First-principles data

ordered Ge₀.₃₁₂₅Si₀.₆₈₇₅ [Pm, No. 6] (+1% biaxial strain in the (010) plane) was studied in r²SCAN0, where its calculated Eg (direct) equals 1.846 eV.

Within DFT-PBEsol, 2H-ScCuO₂ is found to have a calculated Eg (direct) of 2.336 eV. As measured, ScCuO2 (3-layer polytype, R-3m) has an optical gap of 3.88 eV (powder, UV-vis absorption spectra).

Within DFT-HSE06, ordered Hg₀.₅Zn₀.₅S [P3m1, No. 156] is found to have a calculated Eg (direct) of 0.912 eV.

Within GW (G₀W₀@PBE), ordered Si₀.₂₅Ge₀.₇₅O₂ [Immm, No. 71] is found to have a calculated Eg (direct) of 4.046 eV.